DFT results

r2SCAN meta-GGA predicts that PbNi2O3 in Cmmm, #65 (at 6 GPa) has a magnetic moment of 0.2 μB/atom.

DFT (PBE) gives tungstenite (tungsten(IV) sulfide) in P6_3/mmc, #194 an electron effective mass of 0.54 m_e.

MACE-MPA-0+D3(BJ) (machine-learned potential) gives Ba2SrTi3O9 in Amm2, #38 (+1.2% biaxial strain in the (001) plane) an energy relative to the unstrained cell of 3.830 meV/atom and a mean in-plane stress, positive in tension of 3.920 GPa.

DFT (PBE) predicts that CaZn2O3 in P3m1, #156 has a density of 4.278 g/cm³, a mean distance to the nearest neighbour of 2.030 Å, a lattice constant a of 3.451 Å, a lattice constant c of 16.47 Å and a mean distance from the Ca site to its 4 nearest neighbours of 2.193 Å.

DFT (PBEsol) gives 4H-carborundum in P6_3mc, #186 (+1.6% biaxial strain in the (11-20) plane, other dimensions held) a hole mass (harmonic mean over directions) of 0.664 m_e, an energy relative to the unstrained cell of 8.469 meV/atom and a mean in-plane stress, positive in tension of 8.738 GPa. As measured, unstrained SiC (4H, P63mc) has a hole mass of 1 m_e (300 K).

LAK predicts that SbTe3 in R3m has a density of states within about 0.2 eV of the Fermi level of 0.555 states/eV per atom and a mean Fermi velocity of 8.314 10⁵ m/s.

PET-OMat-S+D3(BJ) (machine-learned potential) predicts that trigonal antimony(III) iodide has a volume of 40 Å³/atom. Measurements on it find a volume of 42.20 Å³/atom (diffraction).

PBE+D3(BJ) predicts that MoReS3Te in P3m1, #156 (at 2 GPa) has a change in volume of -3.784 %.

PET-OMat-S (machine-learned potential) gives FePtNi3 in I4mm, #107 (+2% biaxial strain in the (001) plane, other dimensions held) an energy relative to the unstrained cell of 12.20 meV/atom and a mean in-plane stress, positive in tension of 7.764 GPa.

PET-OMat-S (machine-learned potential) gives Y3Sc2BN6 in P3m1, #156 (remark: without LO-TO splitting) a highest zone-center phonon of 646 cm-1.

DFT (PBE) gives Nb4WCN4 in R3m, #160 a density of states within about 0.2 eV of the Fermi level of 0.435 states/eV per atom.

DFT-LDA predicts that a nanosheet of SnPtS4 has an electron effective mass of 0.48 m_e.

SevenNet-0 (machine-learned potential) predicts that SrMnPt in Imma, #74 (remark: not the ground state; without LO-TO splitting) has a highest zone-center phonon of 212 cm-1.

DFT (PBE) gives Ti5NiBSi2 in Amm2, #38 (+2% biaxial strain in the (001) plane, other dimensions held) a density of states within about 0.2 eV of the Fermi level of 0.952 states/eV per atom.

DFT (PBEsol) gives Co2Pd2Mn in R3m, #160 (+2.4% biaxial strain in the (0001) plane) (remark: doubtful) a magnetic moment of 1.5 μB/atom.

DFT (PBEsol) gives Ga4Al2P3As3 in Cm (+1% uniaxial strain along [010]) a hole mass (harmonic mean over directions) of 0.204 m_e.